We ran DFT-PBEsol on rhombohedral CuCrSe₂ in R3m (under an applied pressure of 5 GPa) and found that its mean atomic volume is 17.4 A^3/atom. In experiments on CuCrSe2 (R3m) at ambient pressure, the volume is 18.89 Å³/atom (diffraction).
When tetragonal Ca₂Y₆Ga₃Si in I4mm is calculated with SevenNet-l3i5 (machine-learned potential) (remark: doubtful: it relaxed to a cell whose proportions differ from the given one's by over 8%; without LO-TO splitting), the top zone-centre optical mode is 214 1/cm.
We ran DFT (LDA) on K2CoO2F in P-3m1 and found that its computed smallest direct gap is 0.990 eV.
We ran DFT-PBEsol on trigonal CsLiZnF₆ in P312 (using the CsLiHgF₆ cell parameters) and found that its lowest q = 0 optical phonon frequency ν_opt (minus sign if imaginary) is 43.24 1/cm.
We ran MACE-MPA-0 (machine-learned potential) on orthorhombic BaPdPt₂O₆ in Cmmm (using the SrPdPt₂O₆ cell parameters) (remark: without LO-TO splitting) and found that its top zone-centre optical mode is 631 1/cm.
When TaNbP2 in Pmm2 is calculated with r2SCAN-L, the computed band gap E_g is 0.00 eV.
When trigonal In₃Al₃NP₅ in P3m1 (under an applied pressure of 3 GPa) is calculated with GFN1-xTB (tight binding) (remark: without LO-TO splitting), the top zone-centre optical mode is 453 1/cm.
When TiV2Cr in P4/mmm is calculated with DFT-r2SCAN, the mean atomic volume is 13.7 A^3/atom.
We ran HSE03 on cristobalite-type BPO₄ in I4̄ (under an applied pressure of 12 GPa) and found that its computed band gap E_g is 9.89 eV.
We ran PET-OMat-S (machine-learned potential) on TaNbMo6 in P4/mmm (remark: without LO-TO splitting) and found that its top zone-centre optical mode is 252 1/cm.
When rhombohedral PdNi₂Sn₄ in R3̄m (under an applied pressure of 12 GPa) is calculated with DFT-PBEsol, the mean atomic volume is 17.2 A^3/atom.
When RuIn3 in P42/mnm (+2.4% biaxial strain in the (110) plane) is calculated with DFT-PBEsol, the strain-induced change in total energy is 13.45 meV atom⁻¹ and the mean in-plane stress σ_∥ (positive = tensile) is 3.927 GPa.